DFT results

According to r²SCAN, Cs2TaNbO6 [Pmm2, no. 25] has a calculated band gap of 2.35 eV.
According to HSE06@PBE, Na5LiS6 [Amm2, no. 38] (under 0.5 GPa) has a calculated band gap of 1.77 eV.
At the PBEsol level, Mg3Ti2O7 [Cmc21, no. 36] (-1.2% (001) biaxial strain) shows a longest distance from Ti to its first shell of neighbours of 2.046 Å and a strain normal to the (001) plane of 0.833 %.
At the LDA level, LaLuSc2O6 [P-3m1, no. 164] shows a hole mass (harmonic mean over directions) of 1.876 m_e.
According to r²SCAN, PbSi5Ge6 [Cm, no. 8] has a calculated band gap of 0.21 eV.
At the PW91 level, VTaO4 [Cmmm, no. 65] (under 10 GPa) shows a density of states within about 0.2 eV of the Fermi level of 0.540 states/eV per atom, a spin polarisation near the Fermi level of 93.47 % and a largest spin moment on one atom of 1.724 μB.
According to LDA, InAl2NSb2 [I-4m2, no. 119] has an energy of formation of -0.14 eV/atom.
At the r²SCAN level, InBr [Cmcm] (at 3 GPa) shows a lattice constant a of 4.401 Å, a lattice constant b of 11.89 Å, a lattice constant c of 4.414 Å, a density of 5.601 g/cm³, a mean distance to the nearest neighbour of 2.953 Å and a shortest distance from Br to its first shell of neighbours of 2.953 Å. Measurements on InBr (Cmcm) find a = 4.46, b = 12.39, c = 4.73 Å (diffraction, on the paper's own axes). Measurements on InBr (Cmcm) at ambient pressure find a density of 4.98 g/cm³.
According to PBE, Sn2GeSiO8 [Pm] (+1% biaxial strain in the (001) plane) has a longest distance from Si to its first shell of neighbours of 1.939 Å and a strain normal to the (001) plane of -1.114 %.
At the r2SCAN+D3(BJ) level, In3PAsSb [Imm2, no. 44] shows a lowest optical phonon at the zone centre (negative if imaginary) of 39.15 cm⁻¹.
According to r²SCAN, Ti2NbN3 [Fmmm, no. 69] has a density of states within about 0.4 eV of the Fermi level of 0.407 states/eV per atom.
According to PBE, NbTaC2 [R-3m] has a calculated band gap of 0.00 eV.
According to MACE-MPA-0 (machine-learned potential), rock-salt TiN [Fm-3m, no. 225] has a highest zone-centre vibration of the computed cell of 528.8 cm⁻¹.
At the HSE06 level, AgI [F-43m, no. 216] shows a calculated smallest direct gap of 2.050 eV. Experiment gives it a band gap of 2.8 eV (zincblende).
According to revTPSS, Cs3NbO8 [I-42m] has a volume of 19.6 Å³/atom.
At the PET-OMat-S (machine-learned potential) level, Cd2Zn3S4Se [R3m, no. 160] shows a shear modulus (Hill average) of 22.62 GPa, a Young's modulus (Hill average) of 60.05 GPa, an elastic constant C11 of 87.20 GPa, an elastic constant C12 of 41.93 GPa, an elastic constant C13 of 37.65 GPa and an elastic constant C33 of 114.9 GPa.
According to MACE-MPA-0+D3(BJ) (machine-learned potential), Ga2S2Te [I41md] (-3.6% biaxial strain in the (001) plane, other dimensions held) has an energy relative to the unstrained cell of 17.39 meV/atom and a mean in-plane stress, positive in tension of -3.232 GPa.
According to PBEsol, InGaPSb [Pmm2, no. 25] (+1.6% (010) biaxial strain) has a lattice constant a of 4.253 Å, a lattice constant b of 4.214 Å, a lattice constant c of 6.126 Å, a density of 5.102 g/cm³, a mean distance to the nearest neighbour of 2.540 Å and a shortest distance from Sb to its first shell of neighbours of 2.628 Å.
According to EAM (force field), fluorite-type Al2Cu [Fm-3m, no. 225] (-0.5% (111) biaxial strain) has a volume of 15.1 Å³/atom. When unstrained Al2Cu (I4/mcm) is measured, the volume is 14.96 Å³/atom (diffraction).
At the MACE-MPA-0+D3(BJ) (machine-learned potential) level, CdZnPbO4 [Pmma, no. 51] shows an energy of formation of -1.28 eV/atom.
According to LDA, CdGeO2 [P4mm, no. 99] (under 1 GPa) has a calculated smallest direct gap of 1.237 eV.
At the PBEsol level, Pt3NiSi4 [Pm, no. 6] (+2% (001) biaxial strain) shows a calculated band gap of 0.00 eV.
According to PBE, Fe3CoNi2 [C2/m, no. 12] (+1% (001) biaxial strain) has a lattice constant a of 7.940 Å, a lattice constant b of 3.638 Å, a lattice constant c of 9.977 Å, a density of 8.331 g/cm³, a mean distance to the nearest neighbour of 2.489 Å and a shortest distance from Ni to its first shell of neighbours of 2.489 Å.
According to r²SCAN, SrCa3Si8 [C222] has a longest distance from Sr to its first shell of neighbours of 3.274 Å.
At the PBE level, W3Mo3Co7 [R3m, no. 160] shows a density of states within about 0.4 eV of the Fermi level of 1.115 states/eV per atom, a spin polarisation near the Fermi level of -5.42 % and a largest spin moment on one atom of 0.930 μB.
At the PBE level, ordered In0.5Ga0.5Sb [F-43m, no. 216] (remark: doubtful: it includes the strain energy of another functional's geometry) shows an energy relative to the P-4m2 order of 5.220 meV/atom.
According to revPBE, B2 AgCd has a density of states within about 0.2 eV of the Fermi level of 0.262 states/eV per atom and a mean Fermi velocity of 15.41 10⁵ m/s.
At the TPSS level, Co3Ni3Cd2C2 [P4mm, no. 99] (+1.5% (110) biaxial strain) shows a net moment of 0.21 μB/atom.
According to SCAN, LaMnPb2 [I4/mmm, no. 139] (remark: not the ground state) has a net moment of 1.08 μB/atom.
At the PBE+U level, GdAg3Br6 [R-3, no. 148] shows a net moment of 0.70 μB/atom.
According to PBE, ZrPt2NiSi4 [Pm, no. 6] (uniaxially strained by +1.2% along [001]) has a density of states within about 0.2 eV of the Fermi level of 0.562 states/eV per atom, an energy relative to the unstrained cell of 0.646 meV/atom and a uniaxial stress, positive in tension of 0.911 GPa.
At the MACE-MPA-0 (machine-learned potential) level, Y2Pt2PSb [R3m, no. 160] (remark: doubtful: the cell is unstable against strain in DFT) shows an elastic constant C11 of 137.6 GPa, an elastic constant C12 of 94.80 GPa, an elastic constant C13 of 74.95 GPa, an elastic constant C33 of 178.0 GPa and an elastic constant C44 of -6.67 GPa.